Calculated properties

When SnSi₇C₈ (P3m1) is calculated with PBEsol, the electron effective mass is 0.37 m_e.

When ZrSiS (P4/nmm) (+1% biaxial strain in the (001) plane) is calculated with PBE, the volume is 17.3 Å³/atom. In experiments on unstrained ZrSiS (P4/nmm), the volume is 16.86 Å³/atom (diffraction).

We ran r²SCAN+SOC on alpha-CsSnI3 (Pm-3m) (-0.8% uniaxial strain along [001]) and found that its volume is 48.4 Å³/atom. Measurements on unstrained CsSnI3 (Pnma) find a volume of 43.59 Å³/atom (300 K, diffraction).

We ran PBE+U on the potassium chromium vanadium fluoride K₂CrVF₁₀ (Pmc2₁) and found that its lattice constant a is 5.672 Å, its lattice constant b is 7.668 Å and its lattice constant c is 10.13 Å.

When α-FeSO₄ (Cmcm) is calculated with HSE03, the theoretical band gap is 3.51 eV.

We ran optB88-vdW on GeSn₃O₈ (P2/m) and found that its volume is 12.0 Å³/atom.

When the silver lithium scandium chloride Ag₂LiScCl₆ (Fm3̄m) (under 6 GPa pressure) is calculated with PBEsol, the hole mass (harmonic mean over directions) is 1.114 m_e.

When WMo₃S₆Se₂ (Cm) (under 1.5 GPa pressure) is calculated with HSE06@PBE, the theoretical band gap is 1.24 eV.

When IrSe2 (P-3m1) is calculated with rev-vdW-DF2, the density of states at the Fermi level is 0.630 states/eV per atom and the mean Fermi velocity is 4.207 10⁵ m/s.

When the indium aluminum arsenide In₆AlAs₇ (Cm) (-1.6% [100] uniaxial strain) is calculated with r²SCAN+D3(BJ), the theoretical band gap is 0.40 eV.

We ran PET-MAD-S 1.6 (machine-learned potential) on Pb₄S₃Se (R3̄m) and found that its volume is 27.5 Å³/atom.

We ran PET-OMat-S (machine-learned potential) on W₃Mo₅ intermetallic (Cmm2) and found that its volume is 15.9 Å³/atom.

When Sr10Ge3Si3 (F222) is calculated with PET-OMAD-S (machine-learned potential), the shear modulus (Hill average) is 16.07 GPa and the Young's modulus (Hill average) is 39.60 GPa.

We ran LDA on SrGa₂Sn intermetallic (P4/mmm) (under 0.5 GPa pressure) (remark: doubtful) and found that its density of states within about 0.2 eV of the Fermi level is 0.527 states/eV per atom and its mean Fermi velocity is 5.947 10⁵ m/s.

When Ru3NiSi4 (Pm) (-1.2% biaxial strain in the (100) plane) is calculated with LDA, the theoretical band gap is 0.00 eV.

When Cd₄PTe₂Br (Pmm2) (+2.4% uniaxial deformation along [100], cell otherwise fixed) is calculated with GLLB-SC, the electron effective mass is 0.11 m_e.

We ran PBEsol on chalcopyrite CdGeAs2 (I-42d) (-0.75% biaxial strain in the (001) plane) and found that its theoretical band gap is 0.00 eV. In experiments on unstrained CdGeAs2 (I-42d), the band gap is 0.52 eV (298 K).

We ran PBE on the manganese zinc telluride MnZn₂Te₃ (Cm) and found that its volume is 30.0 Å³/atom.

When SrPbCrNbO₆ (F4̄3m) ((001) plane strained biaxially by -0.75%) is calculated with PET-OMat-S (machine-learned potential), the energy relative to the unstrained cell is 1.512 meV/atom and the mean in-plane stress, positive in tension is -2.513 GPa.

We ran r2SCAN on RuCuBC (Amm2) (remark: doubtful: it includes the strain energy of another functional's geometry) and found that its formation energy is 0.43 eV/atom.

When LiAu₂ intermetallic (P3̄m1) is calculated with PBE+D3, the density of states within about 0.2 eV of the Fermi level is 0.236 states/eV per atom and the mean Fermi velocity is 13.80 10⁵ m/s.

When Si₃C₂Ge (I4̄m2) ((001) plane strained biaxially by -4.5%) is calculated with PBE, the density of states within about 0.2 eV of the Fermi level is 0.288 states/eV per atom.

We ran GFN1-xTB (tight binding) on the lithium mercury silicide LiHgSi₁₂ (P6/mmm) and found that its density of states within about 0.4 eV of the Fermi level is 0.469 states/eV per atom.

When the tungsten molybdenum sulfide W₃MoS₈ (P6̄m2) (under biaxial strain of -2.25% in the (0001) plane, other dimensions fixed) is calculated with rev-vdW-DF2, the theoretical band gap is 0.80 eV. In experiments on Mo0.25W0.75S2 (alloy, P63/mmc), the band gap is 2.27 eV (1 layer, 300 K, scanning tunnelling spectroscopy).